Within HSE06, α-BaCaAlF₇ is found to have a calculated smallest valence-to-conduction band separation at the same k-point of 9.50 eV.

Within r²SCANh, tetragonal MgBeSn₂P₄ in I4̄ is found to have a calculated smallest valence-to-conduction band separation at the same k-point of 2.06 eV, a calculated E_g (with SOC) of 1.95 eV, a density ρ of 3.69 g/cc and an energy above the lowest-energy combination of other phases of 31 meV atom⁻¹.

CrAsSe3 in C2/m was studied in HSE06, where its calculated smallest valence-to-conduction band separation at the same k-point equals 0.70 eV.

Experimentally, Ag2GeO3 (phase not stated) has a band gap of 1.8 eV. Within HSE06, orthorhombic silver metagermanate in Cmc2₁ is found to have a calculated smallest valence-to-conduction band separation at the same k-point of 1.55 eV and a calculated E_g (with SOC) of 1.47 eV.

When CdSiP2 (I-42d) is measured, the smallest direct gap is 2.75 eV (chalcopyrite, 300 K, A, B, C transitions unresolved, electroreflectance) and the band gap is 2.2 eV (chalcopyrite, 298 K). Within HSE06, tetragonal cadmium silicon phosphide in I4̄2d is found to have a calculated smallest valence-to-conduction band separation at the same k-point of 1.98 eV and a calculated E_g (with SOC) of 1.98 eV.

Within r²SCANh, AgTeO3 in P21/m is found to have a calculated smallest valence-to-conduction band separation at the same k-point of 2.76 eV, a density ρ of 6.85 g/cc and an energy above the lowest-energy combination of other phases of -6 meV atom⁻¹.

KNdGeS4 in P21 was studied in r²SCAN+rVV10 (remark: 4f levels left out), where its calculated smallest valence-to-conduction band separation at the same k-point equals 2.82 eV.

Within HSE06, tetragonal Hf₂ZrSiO₈ in I4̄2m is found to have a calculated smallest valence-to-conduction band separation at the same k-point of 5.94 eV.

ErZnAsO in P4/nmm was studied in HSE06 (remark: 4f levels left out), where its calculated smallest valence-to-conduction band separation at the same k-point equals 1.78 eV.

orthorhombic AgMg₂F₅ in Cmcm was studied in HSE06, where its calculated smallest valence-to-conduction band separation at the same k-point equals 4.34 eV and its calculated E_g (with SOC) equals 4.28 eV.

Within HSE06, monoclinic RbCo₃O₆ in C2/m is found to have a calculated smallest valence-to-conduction band separation at the same k-point of 2.84 eV, a density ρ of 4.37 g/cc and an energy above the lowest-energy combination of other phases of 42 meV atom⁻¹.

Within HSE06+D3, orthorhombic CuAsS₂ in Pnma is found to have a calculated smallest valence-to-conduction band separation at the same k-point of 1.45 eV, a density ρ of 4.66 g/cc and an energy above the lowest-energy combination of other phases of 18 meV atom⁻¹.

Experimentally, CuInS2 (chalcopyrite, I-42d) has a band gap of 1.53 eV (single crystal, 300 K, spectroscopic ellipsometry). Within HSE06, CuAu-type copper indium sulfide is found to have a calculated smallest valence-to-conduction band separation at the same k-point of 1.13 eV.

cubic Y₂ZnO₄ in Fd3̄m was studied in r²SCANh, where its calculated smallest valence-to-conduction band separation at the same k-point equals 4.08 eV, its calculated E_g (with SOC) equals 4.07 eV, its density ρ equals 5.16 g/cc and its energy above the lowest-energy combination of other phases equals 197 meV atom⁻¹.

Measurements on ZnTe0.5Se0.5 (alloy, F-43m) find a band gap of 2.3 eV. Within HSE06, rhombohedral ordered ZnTe₀.₅Se₀.₅ in R3m is found to have a calculated smallest valence-to-conduction band separation at the same k-point of 1.55 eV.

Within r2SCAN, RbSeO2F in Pnma is found to have a calculated smallest valence-to-conduction band separation at the same k-point of 3.39 eV.

Experiment gives Ag3AsS3 (C2/c) a density of 5.5 g/cm³ (xanthoconite). Experiment gives Ag3AsS3 (R3c) a smallest direct gap of 2.17 eV (optical absorption) and a band gap of 2.0 eV (approximate). Within HSE06, xanthoconite (silver thioarsenite) is found to have a calculated smallest valence-to-conduction band separation at the same k-point of 2.76 eV, a calculated E_g (with SOC) of 2.70 eV, a density ρ of 5.21 g/cc and an energy above the lowest-energy combination of other phases of -17 meV atom⁻¹.

As measured, Ca2SnS4 (Pnma) has a density of 2.9256 g/cm³ (orthorhombic, calculated from X-ray cell). As measured, Ca2SnS4 (orthorhombic) has a band gap of 2.32 eV. Ca2SnS4 in Pnma was studied in HSE06, where its calculated smallest valence-to-conduction band separation at the same k-point equals 3.52 eV, its calculated E_g (with SOC) equals 3.50 eV, its density ρ equals 2.87 g/cc and its energy above the lowest-energy combination of other phases equals -17 meV atom⁻¹.

Within HSE06, tetragonal AgCd₂AlS₄ in I4̄2m is found to have a calculated smallest valence-to-conduction band separation at the same k-point of 2.53 eV.

triclinic ordered Hf₀.₂₅Ti₀.₇₅O₂ in P1̄ was studied in HSE06, where its calculated smallest valence-to-conduction band separation at the same k-point equals 4.18 eV.

Within HSE06, rhombohedral K₃Cu₃P₂ in R3̄m is found to have a calculated smallest valence-to-conduction band separation at the same k-point of 2.08 eV.

orthorhombic Mg₃WN₄ in Pmn2₁ was studied in HSE06, where its calculated smallest valence-to-conduction band separation at the same k-point equals 4.98 eV and its calculated E_g (with SOC) equals 4.81 eV.

Within r²SCANh, rhombohedral Bi₆MoO₁₂ in R3̄ is found to have a calculated smallest valence-to-conduction band separation at the same k-point of 3.02 eV, a calculated E_g (with SOC) of 2.49 eV, a density ρ of 8.76 g/cc and an energy above the lowest-energy combination of other phases of 35 meV atom⁻¹.

Within r2SCAN, Mg2SCl2 in P-3m1 is found to have a calculated smallest valence-to-conduction band separation at the same k-point of 5.02 eV.